First-principles data

When SiS2 (I-42d) is measured, the volume is 21.34 Å³/atom (diffraction). When SiS<sub>2</sub> (space group P2<sub>1</sub>/c) is calculated with PET-OMat-S+D3(BJ) (machine-learned potential), the volume is 22.3 Å3/atom.
We ran DFT (PBEsol) on Zr<sub>2</sub>CTe (space group P6<sub>3</sub>/mmc) and found that its volume is 17.6 Å3/atom.
When GeSiC<sub>2</sub> (space group P-6m2) is calculated with revPBE+D3(BJ), the volume is 14.0 Å3/atom.
When HfZrTi<sub>2</sub>O<sub>8</sub> (space group Cmm2) (+1% uniaxial strain parallel to [100]) is calculated with AM05, the volume is 11.5 Å3/atom.